Calculated properties

PBEsol predicts that tetragonal Ag1 Al1 Sc4 Se8 in P-42m has a conduction-band effective mass of 1.94 m0. r2SCAN predicts that tetragonal Ag1 Cd2 Ga1 Se4 in I-42m (remark: without LO-TO splitting) has an ω_max(Γ) of 236 cm⁻¹. HSE06 gives trigonal Ca2 S3 Y1 in P-3m1 (uniaxial strain ε = +1.5% along [0001]) an electronic density of states near the Fermi level (within about 0.2 eV) of 0.199 states/eV per atom, an elastic strain energy of 1.560 meV atom⁻¹ and a uniaxial normal stress (compression negative) of 1.506 GPa. PBEsol predicts that tetragonal Ag1 Si3 Sr1 in I4mm (-1.2% (110) biaxial strain) has an average volume per atom of 19.0 Å³ per atom. HISS gives cubic Al2 Ni1 in Fm-3m an average volume per atom of 14.8 Å³ per atom. PBEsol predicts that tetragonal Ag2 Ba1 Ga1 Zn1 in I4mm has an electronic density of states near the Fermi level (within about 0.4 eV) of 0.543 states/eV per atom, a polycrystalline shear modulus in the Voigt-Reuss-Hill approximation of 14.46 GPa, a Young's modulus (Voigt–Reuss–Hill average) of 39.95 GPa, a stiffness matrix element C11 of 100.5 GPa, a stiffness matrix element C12 of 23.69 GPa and a stiffness matrix element C13 of 45.14 GPa. r2SCAN+rVV10 predicts that rhombohedral S2 Se3 Te2 Zn7 in R3m has a directionally averaged hole effective mass (harmonic mean) of 0.307 m0. HSE06 gives trigonal Hg2 Pb1 Se1 Te2 in P3m1 a calculated band gap of 0.00 eV. r2SCAN predicts that anti-ReO3 copper nitride has an average volume per atom of 13.6 Å³ per atom. As measured, Cu3N (Pm-3m) has a volume of 13.87 Å³/atom (diffraction). r2SCAN+rVV10 gives fluorite-type iron disilicide (-0.5% (111) biaxial strain) an electronic density of states near the Fermi level (within about 0.2 eV) of 0.835 states/eV per atom, an avg. Fermi velocity v_F of 4.278 10⁵ m/s, an elastic strain energy of 0.421 meV atom⁻¹ and a mean biaxial stress (tension positive) of -1.016 GPa. r2SCAN+D3(BJ) predicts that tellurobismuthite (bismuth telluride) has a calculated band gap of 0.70 eV. As measured, it has a band gap of 0.15 eV (tellurobismuthite). HSE06+BSE gives cubic ordered Hf0.75Ti0.25O2 in P-43m an electron–hole binding energy of the lowest direct excitonic state of 0.770 eV, an E_X (lowest bright state) of 4.512 eV and a refractive index at 589 nm including excitonic effects of 2.327. PBEsol+DMFT gives rhombohedral Ga2 In2 N5 Ti1 in R3m a largest paramagnetic-state d-shell local moment at long times of 0.249 μB, a highest instantaneous on-site magnetic moment of the d electrons of 1.374 μB and a quasiparticle mass renormalisation of 1.220. vdW-DF-cx predicts that monoclinic Ge2 La1 Zn2 in C2/m has an electronic density of states near the Fermi level (within about 0.2 eV) of 0.389 states/eV per atom, a direction-averaged Drude plasma frequency of 5.269 eV and an orientation-averaged ρλ product of 13.42 10⁻¹⁶ Ω m². HSE06 predicts that rhombohedral H6 Ru1 Sr1 Zn1 in R3m has a calculated minimum vertical band gap of 3.567 eV. PBEsol predicts that RbTcF6 in Fm-3m (+1% biaxial strain in the (110) plane) has a minimum optical phonon frequency ω_min at the Γ point (imaginary modes negative) of 10.72 cm⁻¹.